Simulation summary

[r2SCAN meta-GGA] Ba₂Y₂LiAg₃ (space group I4mm), uniaxially strained by -1% along [001] (remark: without LO-TO splitting): highest-frequency Γ mode without LO–TO splitting = 296 cm-1
[HSE06 hybrid DFT] WO₂ (space group Fm3̄m), +1% (001) biaxial strain, out-of-plane dimension fixed (remark: without LO-TO splitting): highest-frequency Γ mode without LO–TO splitting = 537 cm-1
[DFT (PBEsol)] AgGa₂AsSe₂ (space group I4̄m2) (remark: without LO-TO splitting): highest-frequency Γ mode without LO–TO splitting = 265 cm-1
[HSE06 hybrid DFT] CaSc2Ni3 (space group P4/mmm) (remark: without LO-TO splitting): highest-frequency Γ mode without LO–TO splitting = 248 cm-1
[MACE-MPA-0 (machine-learned potential)] HfTiMnPd (space group P4mm) (remark: without LO-TO splitting): highest-frequency Γ mode without LO–TO splitting = 247 cm-1
[r²SCAN+D3(BJ)] SbNS2F6 (space group C2/m) (remark: without LO-TO splitting): highest-frequency Γ mode without LO–TO splitting = 1555 cm-1
[r2SCAN meta-GGA] PdAgO₂ (space group Pmmm), (001)-plane biaxial strain: -2% (remark: without LO-TO splitting): highest-frequency Γ mode without LO–TO splitting = 543 cm-1
[DFT (PBEsol)] Na₂CO₃ (space group P6₃/mcm) (remark: without LO-TO splitting): highest-frequency Γ mode without LO–TO splitting = 1408 cm-1; vs expt.: Na2CO3 (C2/m): highest zone-centre phonon = 1425 cm⁻¹ (film, 80 K, infrared absorption)